Computed values

Calculations on tetragonal PtMo [#129] with rSCAN yield an average volume per atom of 15.4 Å3/atom.
With LDA, we obtain for CdI2-type silicon disulfide (P = 1.5 GPa) an average volume per atom of 16.8 Å3/atom. Measurements on SiS2 (I-42d) at ambient pressure find a volume of 21.34 Å³/atom (diffraction).
With HSE06, we obtain for Ir2CuAl4 [R-3m] a calculated energy gap of 0.00 eV.
With PBEsol, we obtain for zinc-blende aluminum arsenide [#216] an average volume per atom of 22.8 Å3/atom. Experimentally, it has a volume of 22.67 Å³/atom (diffraction).
With r2SCAN, we obtain for trigonal AlIn5P4Sb2 [#156] (+1.5% uniaxial deformation along [1-100], cell otherwise fixed) an energy difference ΔE with respect to the unstrained lattice of 1.686 meV atom⁻¹ and a σ (uniaxial, tension positive) of 1.387 GPa.
With SOGGA11, we obtain for TaRu2Ti [Fm-3m] a density of electronic states g(E) within roughly 0.2 eV on either side of the Fermi level of 1.129 states/eV per atom and a Fermi velocity averaged over the Fermi surface of 2.993 10⁵ m/s.
With PET-OMat-S (machine-learned potential), we obtain for tetragonal Al2CoTi [#123] a formation energy per atom of -0.50 eV atom⁻¹.
With LDA, we obtain for orthorhombic ZrGe2C3 [#44] (remark: doubtful: it includes the strain energy of another functional's geometry) a formation energy per atom of 0.38 eV atom⁻¹.
With r²SCAN+D3(BJ)-ATM, we obtain for rhombohedral SnCa3Sr3S8 [#166] a formation energy per atom of -2.14 eV atom⁻¹.
Calculations on BaInO3 [Pm-3m] with PBEsol yield an average volume per atom of 14.9 Å3/atom.
Calculations on triclinic ordered BaSrTiTe3.5Se0.5 [#1] with HSE06 yield a mass per unit volume of 4.937 g/cm^3, an average nearest-neighbour interatomic distance of 2.775 angstrom, a lattice parameter a of 7.541 angstrom, a unit-cell edge length b of 7.549 angstrom, a cell length c of 9.429 angstrom and a ⟨d_NN⟩ for Se of 2.361 angstrom.
With r²SCAN+rVV10, we obtain for orthorhombic MnBa2O3 [#71] a density of electronic states g(E) within roughly 0.2 eV on either side of the Fermi level of 0.123 states/eV per atom, a near-E_F spin polarization of 9.49 % and a largest local magnetic moment (spin contribution) of 3.145 μB.
With r2SCAN, we obtain for rhombohedral calcium zirconate (CaZrO3) [#161] a formation energy per atom of -3.59 eV atom⁻¹. Measurements on CaZrO3 (perovskite, Pnma) find a formation enthalpy of -1766.9 kJ/mol (298.15 K).
With HSE06, we obtain for cubic HfCd6O8 [#225] a calculated energy gap of 1.56 eV.
With HSE06, we obtain for InTi2AlSb4 [R3m] a largest local magnetic moment (spin contribution) of 1.280 μB.
Calculations on trigonal Zr3TeSe5 [#157] (in the unit cell of Ti3TeSe5) with r²SCAN+D3(BJ) yield an average nearest-neighbour interatomic distance of 2.651 angstrom and a Zr-site bond length averaged over the 6 nearest neighbours of 2.672 angstrom.
With r2SCAN, we obtain for L10 NiMn [#123] a density of electronic states g(E) within roughly 0.4 eV on either side of the Fermi level of 0.666 states/eV per atom, an ω_max(Γ) of the simulation cell of 273.1 cm⁻¹ and a largest local magnetic moment (spin contribution) of 3.740 μB.
With HSE06, we obtain for RbMgH2F [P4/mmm] (+2.25% uniaxial strain along [110]) an average volume per atom of 14.0 Å3/atom.
With r2SCAN, we obtain for B2 rhodium aluminide an average volume per atom of 13.2 Å3/atom.
With optB86b-vdW, we obtain for Sc2Sb [P4/nmm] a formation energy per atom of -0.82 eV atom⁻¹.
Calculations on orthorhombic Sc4As3S [#65] (ε_biax = +1% in the (001) plane) with HISS yield an average volume per atom of 19.9 Å3/atom.
Calculations on orthorhombic Nb2TaAsSb2 [#44] with LDA (remark: doubtful: it includes the strain energy of another functional's geometry) yield a formation energy per atom of -0.29 eV atom⁻¹.
Calculations on tetragonal Lu2Ba2O5 [#123] with PBEsol+SOC yield a calculated minimum direct band gap of 2.016 eV.
With r²SCAN+rVV10, we obtain for tetragonal Al2Ta3 [#127] an average volume per atom of 16.6 Å3/atom.
With PBEsol, we obtain for cubic BiRuTiLi [#216] (remark: without LO-TO splitting) a top zone-centre optical mode of 383 cm⁻¹.
With PBEsol, we obtain for ε-iron monosilicide [#198] an average volume per atom of 10.7 Å3/atom.
Calculations on hexagonal Ni6ScP4 [#187] with SevenNet-l3i5 (machine-learned potential) (remark: without LO-TO splitting) yield a top zone-centre optical mode of 396 cm⁻¹.
Calculations on orthorhombic MnCdSe2 [#25] with HSE06 (remark: not the ground state) yield a wavenumber of the lowest-lying optical phonon at the Brillouin zone centre (negative if imaginary) of 32.69 cm⁻¹.
With r2SCAN, we obtain for rhombohedral Ge2Si3C2 [#160] (P = 2 GPa) a wavenumber of the lowest-lying optical phonon at the Brillouin zone centre (negative if imaginary) of 56.38 cm⁻¹.
Calculations on tetragonal AgPt2Ta [#123] with PET-OMat-S (machine-learned potential) yield an average volume per atom of 16.7 Å3/atom.
With r2SCAN, we obtain for orthorhombic AlZn2PdLa [#44] a θ_D from elastic constants of 222.4 K.
With PBEsol, we obtain for tetragonal ordered SrMnSn0.25Ge0.75 [#107] (remark: not the ground state) an average volume per atom of 23.6 Å3/atom.